the CaSc2ZrO6 (010) surface (space group P21/c) (7.7 Å film) was studied in PBEsol, where its IP equals 6.18 eV.
Within MACE-MPA-0 (machine-learned potential), Ge3C (space group P-4m2) is found to have a GH of 37.44 GPa, a Hill Young's modulus EH of 102.6 GPa, an enthalpy of mixing ΔH_mix with respect to pure Fd-3m carbon and Fd-3m germanium of 417.9 meV atom⁻¹, a Poisson's ratio νH in the Hill approximation of 0.370, a polycrystalline longitudinal sound velocity of 5.639 km s⁻¹ and a transverse acoustic velocity vT in polycrystalline form of 2.559 km s⁻¹.
the ordered InSe0.5S0.5 (100) surface (space group Pmn21) (6.1 Å film) was studied in SCAN, where its IP equals 5.58 eV.
Within r2SCAN, ordered Hf0.75Zr0.25O2 (space group P-42m) is found to have an a of 5.051 Å, a unit cell dimension c of 5.187 Å, a density of 9.470 g/cm³, an avg. NN distance rNN of 2.051 Å and a mean nearest-neighbour (NN) distance of hafnium for a coordination number of 4 of 2.050 Å.
Within optB88-vdW, an ultrathin sheet of Ge4H is found to have an E_vac − E_CBM of 4.52 eV.
Within LDA, MgSiO3 (space group C2/m) is found to have a volume per atom of 9.0 Å³ per atom. When MgSiO3 (Pbca) is measured, the volume is 10.42 Å³/atom (diffraction).
Within PET-OMat-S (machine-learned potential), Hf2GaSi (space group Pmn21) is found to have a bulk modulus of 135 GPa.
the GeSe2 (100) surface (space group Fdd2) (9.8 Å film) was studied in HSE06@PBE, where its computed Eg^dir equals 1.875 eV. As measured, bulk GeSe2 (P21/c) has a band gap of 2.5 eV (crystalline).
An ultrathin sheet of CrOCl (space group Pmmn) (2 layers) was studied in PBE, where its hole conductivity effective mass (directional harmonic mean) equals 0.729 m0 and its highest spin magnetic moment among all atomic sites equals 3.057 Bohr magnetons.
Within PBEsol, PbB2C2 (space group I4/mcm) (remark: doubtful) is found to have a single-crystal elastic constant C44 of 24.74 GPa, a Poisson's ratio νH in the Hill approximation of 0.302, a polycrystalline longitudinal sound velocity of 5.429 km s⁻¹, a transverse acoustic velocity vT in polycrystalline form of 2.890 km s⁻¹ and a Debye temperature from elastic constants of 414.3 K.
Ti2CN (space group R-3m) was studied in PBE, where its volume per atom equals 9.9 Å³ per atom.
Within PBEsol, the Ga3PSb2 (010) surface (space group Imm2) (6.3 Å film) (remark: doubtful: it includes the strain energy of another functional's geometry) is found to have an E_surf of 0.64 J/m².